Calculated properties

With r²SCAN, we obtain for tetragonal CoCuAl (I4mm) (remark: doubtful: it includes the strain energy of another functional's geometry) an enthalpy of formation of -0.16 eV/atom.

Calculations on orthorhombic Si2GeO6 (C222) ((001) plane strained biaxially by -2.4%) with GGA-PBE yield an a of 5.043 Å, a lattice parameter b of 8.884 Å, a cell length c of 5.864 Å, a density of 2.842 g/cc, an average nearest-neighbor distance ⟨d_NN⟩ of 1.632 Å and a minimum distance from Ge to its nearest neighbors of 1.739 Å.

With vdW-DF-C09, we obtain for an ultrathin sheet of ZnI2 (zinc diiodide) a frequency of the lowest Γ-point optical mode (negative values denote imaginary frequencies) of 36.95 cm-1.

Calculations on B2 MgSc (Pm-3m) with GGA-PBEsol yield a DOS near E_F (about ±0.2 eV) of 1.224 states/eV per atom and a ⟨v_F⟩ of 3.058 10⁵ m/s.

With GGA-PBEsol, we obtain for trigonal ordered Mg0.5Zn0.5O (P3m1) ((0001) plane strained biaxially by -1%) an a of 3.231 Å, a cell length c of 15.61 Å, a density of 4.297 g/cc, an average nearest-neighbor distance ⟨d_NN⟩ of 1.966 Å, a minimum distance from O to its nearest neighbors of 1.953 Å and a largest O–ligand distance in the first coordination shell of 1.985 Å.

Calculations on trigonal Mg2Cd2Se3Te (P3m1) ((0001) plane strained biaxially by +1.2%) with GGA-PBE (remark: without LO-TO splitting) yield a maximum zone-center phonon frequency (no LO-TO splitting) of 292 cm-1.

With mBJ, we obtain for NaOH (R3m) (+1.5% shear strain between [0001] and [11-20]) a computed electronic band gap of 6.94 eV.

Calculations on cubic Sr2HfSnO6 (Fm-3m) (at the lattice parameters of Sr2TiSnO6) with GGA-PBE yield a computed E_g^dir of 4.530 eV.

With HSE, we obtain for MgCr2S4 (Fd-3m) (on the lattice of CdCr2S4) a largest atomic spin magnetic moment of 3.091 μ_B.

Calculations on FeB-type titanium monosilicide (Pnma) ((001) plane strained biaxially by +0.75%) with PET-MAD-S 1.6 (machine-learned potential) yield a V/N of 15.0 Å^3/atom.

When ZrSi (phase not stated) is measured, the formation enthalpy is -35.4 kcal/mol (298 K). Calculations on ZrSi (Fm-3m) with r²SCAN yield an enthalpy of formation of -0.75 eV/atom.

With PBE+U, we obtain for monoclinic Na2MnO3 (C2/m) a V/N of 10.9 Å^3/atom.

Calculations on orthorhombic Fe2SiO4 (ferrous orthosilicate) (Fmm2) (shear strain of +6.75% between the [010] and [100] directions) with DFT-LDA yield a total magnetic moment per atom of 0.00 μ_B/atom.

Calculations on Tl2InGaSe4 (I-42m) (+1.5% uniaxial strain along [001]) with GGA-PBE yield a mean ε_trans of -0.342 %.

With GGA-PBEsol, we obtain for Ti4Pt3NiGe4 (R3m) a harmonic mean of the directional hole effective masses of 0.799 mₑ.

Calculations on tetragonal ordered W0.5Mo0.5O3 (P4mm) with r²SCAN (remark: doubtful) yield a CBM effective mass of 0.26 mₑ.

With GGA-PBEsol, we obtain for Ga7P4As3 (Cm) a mean bond length between the Ga site and its 4 nearest neighbours of 2.395 Å.

Calculations on Co5Ge2Si3 (P4/mmm) (+0.5% biaxial strain in the (001) plane) with GGA-PBE yield a DOS near E_F (about ±0.2 eV) of 0.611 states/eV per atom, a spin polarisation near the Fermi level of -30.45 %, a largest atomic spin magnetic moment of 0.671 μ_B, an elastic strain energy of 0.423 meV per atom and a half-trace of the in-plane stress tensor (compression negative) of 1.018 GPa.

Calculations on Na2ZrMoO6 (R3) with PET-MAD-S 1.6+D3(BJ) (machine-learned potential) yield a V/N of 11.9 Å^3/atom.

As measured, unstrained PbTe (rocksalt, Fm-3m) has a smallest direct gap of 0.32 eV (300 K). With PBE0@PBE, we obtain for rock-salt PbTe (Fm-3m) (-1% biaxial strain in the (110) plane) a computed E_g^dir of 1.613 eV.

With r²SCAN, we obtain for ZnLaScO4 (I4mm) a density of 5.858 g/cc, an average nearest-neighbor distance ⟨d_NN⟩ of 1.980 Å, an a of 3.856 Å, a cell length c of 11.94 Å and a mean bond length between the Zn site and its 5 nearest neighbours of 1.941 Å.

As measured, CrB2 (P6/mmm) at ambient pressure has a volume of 7.82 Å³/atom (diffraction). With r²SCAN, we obtain for AlB2-type CrB2 (P6/mmm) (at 4 GPa) (remark: doubtful) a V/N of 7.7 Å^3/atom.

With r²SCAN, we obtain for monoclinic TaVMoO8 (Cm) (pressure: 10 GPa) a largest O–ligand distance in the first coordination shell of 2.097 Å and a relative volume variation of -5.435 %.

With vdW-DF-cx, we obtain for WVS2Se2 (P3m1) (+2% biaxial strain in the (0001) plane) a total magnetic moment per atom of 0.13 μ_B/atom.